First-principles data

Calculations on Ta2Nb2CN (space group P3m1) with PET-OMAD-S (machine-learned potential) (remark: without LO-TO splitting) yield a maximum zone-center phonon frequency (no LO-TO splitting) of 648 cm^-1.

With HSE, we obtain for NaGaAs (space group C2/m) (+2.25% shear strain between [001] and [010]) (remark: without LO-TO splitting) a maximum zone-center phonon frequency (no LO-TO splitting) of 266 cm^-1.

Calculations on ordered In0.5Al0.5S (space group C2/c) with HSE (remark: without LO-TO splitting) yield a maximum zone-center phonon frequency (no LO-TO splitting) of 509 cm^-1.

Calculations on Hf2GaC (space group R-3m) (-0.75% uniaxial strain along [11-20]) with SevenNet-l3i5 (machine-learned potential) (remark: without LO-TO splitting) yield a maximum zone-center phonon frequency (no LO-TO splitting) of 501 cm^-1.

Calculations on ScInN2 (space group R-3m) with PET-OMAD-S (machine-learned potential) (remark: without LO-TO splitting) yield a maximum zone-center phonon frequency (no LO-TO splitting) of 570 cm^-1.

With r²SCAN, we obtain for BaSrAg2P2 (space group P-3m1) (-1.2% biaxial strain in the (0001) plane) (remark: without LO-TO splitting) a maximum zone-center phonon frequency (no LO-TO splitting) of 244 cm^-1.

Calculations on In2ZnHfN4 (space group Pm) with MACE-MPA-0 (machine-learned potential) (remark: without LO-TO splitting) yield a maximum zone-center phonon frequency (no LO-TO splitting) of 643 cm^-1.

Calculations on BaSrCa2Sn2 (space group Pmn21) with GGA-PBEsol (remark: without LO-TO splitting) yield a maximum zone-center phonon frequency (no LO-TO splitting) of 179 cm^-1.

Calculations on Y3Ir2Pd (space group P4/mmm) with GGA-PBEsol (remark: without LO-TO splitting) yield a maximum zone-center phonon frequency (no LO-TO splitting) of 200 cm^-1.

With r²SCAN, we obtain for ordered In0.2Al0.8N (space group Imm2) (remark: without LO-TO splitting) a maximum zone-center phonon frequency (no LO-TO splitting) of 789 cm^-1.

Calculations on Pb4SnS4Se (space group R-3m) (+2% biaxial strain in the (0001) plane) with PET-MAD-S 1.6 (machine-learned potential) (remark: without LO-TO splitting) yield a maximum zone-center phonon frequency (no LO-TO splitting) of 244 cm^-1.

Calculations on Te (space group P3121) with r²SCAN (remark: without LO-TO splitting) yield a maximum zone-center phonon frequency (no LO-TO splitting) of 142 cm^-1. Experimentally, it has a highest zone-centre phonon of 141 cm⁻¹ (Raman at room temperature).

With rVV10, we obtain for rhombohedral As2Te3 (-4.5% uniaxial strain along [0001], other dimensions held) (remark: without LO-TO splitting) a maximum zone-center phonon frequency (no LO-TO splitting) of 181 cm^-1. Experimentally, unstrained As2Te3 (R-3m) has a highest zone-centre phonon of 198.3 cm⁻¹ (powder, 295 K, Raman scattering).

With HSE, we obtain for AuCuGa2O4 (space group P-6m2) (at 8 GPa) (remark: without LO-TO splitting) a maximum zone-center phonon frequency (no LO-TO splitting) of 790 cm^-1.

Calculations on Ru4NiPdAl4 (space group Amm2) (-1% uniaxial strain along [001]) with MACE-MPA-0 (machine-learned potential) (remark: without LO-TO splitting) yield a maximum zone-center phonon frequency (no LO-TO splitting) of 308 cm^-1.

With HSE, we obtain for CrB-type MoB (remark: without LO-TO splitting) a maximum zone-center phonon frequency (no LO-TO splitting) of 700 cm^-1.

Calculations on A15 V3Ge (space group Pm-3n) (-1.5% uniaxial strain along [001], other dimensions held) with GGA-PBEsol (remark: without LO-TO splitting) yield a maximum zone-center phonon frequency (no LO-TO splitting) of 299 cm^-1.

With GGA-PBEsol, we obtain for ScSbSe (space group I4/mmm) (remark: without LO-TO splitting) a maximum zone-center phonon frequency (no LO-TO splitting) of 221 cm^-1.

With GGA-PBEsol, we obtain for TaTiN (space group P-3m1) (remark: without LO-TO splitting) a maximum zone-center phonon frequency (no LO-TO splitting) of 607 cm^-1.

With r²SCAN, we obtain for Ti3MoCuNi (space group I4/mmm) (+1% biaxial strain in the (110) plane) (remark: without LO-TO splitting) a maximum zone-center phonon frequency (no LO-TO splitting) of 283 cm^-1.

With GGA-PBEsol, we obtain for LaLuO3 (space group R-3) (remark: without LO-TO splitting) a maximum zone-center phonon frequency (no LO-TO splitting) of 561 cm^-1.

Calculations on Cd5S2Se3 (space group R3m) (+1% biaxial strain in the (0001) plane) with Stillinger-Weber (force field) (remark: without LO-TO splitting) yield a maximum zone-center phonon frequency (no LO-TO splitting) of 362 cm^-1.

With GGA-PBEsol, we obtain for TaCu2In (space group Fm-3m) (on the lattice of TaOs2In) (remark: without LO-TO splitting) a maximum zone-center phonon frequency (no LO-TO splitting) of 159 cm^-1.

Calculations on Co4Al3Si (space group P4/mmm) with GGA-PBEsol (remark: without LO-TO splitting) yield a maximum zone-center phonon frequency (no LO-TO splitting) of 416 cm^-1.

Calculations on Zr3Sc3Ru2Pd4 (space group I4/mmm) (-1.6% biaxial strain in the (110) plane) with GGA-PBEsol (remark: without LO-TO splitting) yield a maximum zone-center phonon frequency (no LO-TO splitting) of 267 cm^-1.

Calculations on CaLa2Ir (space group R3m) (at 4 GPa) with GGA-PBEsol (remark: without LO-TO splitting) yield a maximum zone-center phonon frequency (no LO-TO splitting) of 157 cm^-1.

With rVV10, we obtain for fluorite-type SrCl2 (space group Fm-3m) (-0.8% uniaxial strain along [110]) (remark: without LO-TO splitting) a maximum zone-center phonon frequency (no LO-TO splitting) of 187 cm^-1.

With GGA-PBEsol, we obtain for Mg2Cd3Te5 (space group R3m) (remark: without LO-TO splitting) a maximum zone-center phonon frequency (no LO-TO splitting) of 270 cm^-1.

With r²SCAN, we obtain for Ba2CdSe2F2 (space group P-4m2) (remark: without LO-TO splitting) a maximum zone-center phonon frequency (no LO-TO splitting) of 282 cm^-1.

Calculations on Hf2Zr4B3C (space group C2) with r²SCAN (remark: without LO-TO splitting) yield a maximum zone-center phonon frequency (no LO-TO splitting) of 586 cm^-1.

Calculations on SbAsO4 (space group I41md) with PET-OMat-S (machine-learned potential) (remark: without LO-TO splitting) yield a maximum zone-center phonon frequency (no LO-TO splitting) of 680 cm^-1.

Calculations on K2LiSb (space group F-43m) with GGA-PBEsol (remark: doubtful; without LO-TO splitting) yield a maximum zone-center phonon frequency (no LO-TO splitting) of 205 cm^-1.